With r2SCAN, we obtain for Ti2Co (I4/mcm) a formation energy of -0.20 eV/atom. With SevenNet-0 (machine-learned potential), we obtain for tetragonal MgSc2CSn (#123) a formation energy of -0.65 eV/atom. With LDA, we obtain for RbKZrF6 (P312) (remark: doubtful: it relaxed to a cell whose proportions differ from the given one's by over 8%) a formation energy of -3.82 eV/atom. Calculations on cubic Rb2SiCl6 (#225) with PET-OMat-S (machine-learned potential) yield a formation energy of -1.71 eV/atom. With r2SCAN+rVV10, we obtain for rhombohedral Cs3KPb4O6 (#146) a formation energy of -1.43 eV/atom. With r2SCAN, we obtain for trigonal YTlSnI6 (#149) a formation energy of -1.23 eV/atom. Calculations on tetragonal Zn4OTeS2 (#111) with LDA (remark: doubtful: it includes the strain energy of another functional's geometry) yield a formation energy of -0.80 eV/atom. Calculations on orthorhombic Ta3Rh5 (#65) with MACE-MPA-0 (machine-learned potential) yield a formation energy of -0.55 eV/atom. With WC, we obtain for rhombohedral CaZnSe2 (#166) a formation energy of -1.26 eV/atom. Calculations on AgMn2TlTe4 (I-42m) with MS0 yield a formation energy of -0.30 eV/atom. With OFR2, we obtain for Ta6Ni3Pt (Amm2) (remark: doubtful: it includes the strain energy of another functional's geometry) a formation energy of -0.25 eV/atom. Calculations on trigonal ZnHg7SSe7 (#156) with LDA (remark: doubtful: it includes the strain energy of another functional's geometry) yield a formation energy of -0.25 eV/atom. With revTPSS, we obtain for trigonal SnPbGe2 (#156) (remark: doubtful: it includes the strain energy of another functional's geometry) a formation energy of 0.19 eV/atom. Calculations on trigonal HfSn2S4Se2 (#164) with BEEF-vdW yield a formation energy of -0.79 eV/atom. Calculations on zinc-blende GaN (#216) with PET-OMat-S (machine-learned potential) yield a formation energy of -0.52 eV/atom. Experimentally, GaN (P63mc) has a formation enthalpy of -100 kJ/mol, or -0.54 eV/atom. With SevenNet-l3i5 (machine-learned potential), we obtain for rhombohedral Rb2O (#166) a formation energy of -0.93 eV/atom. Experimentally, Rb2O (Fm-3m) has a formation enthalpy of -78.9 kcal/mol (marked doubtful in source). Calculations on CuInZrSe3 (P21/m) with PBEsol yield a formation energy of -0.81 eV/atom. Calculations on triclinic Bi3SbO8 (#2) with r2SCAN yield a formation energy of -1.30 eV/atom. With PBEsol, we obtain for tetragonal RhCu4 (#87) a formation energy of 0.04 eV/atom. With r2SCAN, we obtain for HfAu2Al (P63/mmc) a formation energy of -0.52 eV/atom. Calculations on tetragonal Ti2Ge (#139) with rVV10 (remark: doubtful: it includes the strain energy of another functional's geometry) yield a formation energy of -0.51 eV/atom. Calculations on tetragonal MgZnCdBeSe4 (#82) with MACE-MPA-0 (machine-learned potential) yield a formation energy of -0.83 eV/atom. With PBEsol, we obtain for tetragonal Hf2Pt3 (#139) a formation energy of -1.09 eV/atom. Calculations on hexagonal Hf4ZnN2S (#187) with MACE-MPA-0 (machine-learned potential) yield a formation energy of -1.27 eV/atom. With r2SCAN, we obtain for orthorhombic BaCdAl2Si (#44) a formation energy of -0.29 eV/atom. With WC, we obtain for cubic GaTaO4 (#216) a formation energy of -2.33 eV/atom. With MACE-MPA-0 (machine-learned potential), we obtain for Cd2Sc2O5 (R3m) a formation energy of -2.47 eV/atom. Calculations on NiPt3Si8 (Pm-3m) with PBEsol yield a formation energy of -0.48 eV/atom. With PBEsol, we obtain for cubic CaSi2 (#212) a formation energy of -0.38 eV/atom. Experimentally, CaSi2 (C12, R-3m) has a formation enthalpy of -151 kJ/mol, or -0.522 eV/atom (298 K). Calculations on tetragonal AgPd5Al4 (#123) with r2SCAN+rVV10 yield a formation energy of -0.78 eV/atom. Calculations on rhombohedral ZnIn2TiO6 (#146) with MACE-MPA-0 (machine-learned potential) yield a formation energy of -2.08 eV/atom. With MACE-MPA-0 (machine-learned potential), we obtain for cubic Ce3SnO8 (#221) a formation energy of -3.06 eV/atom.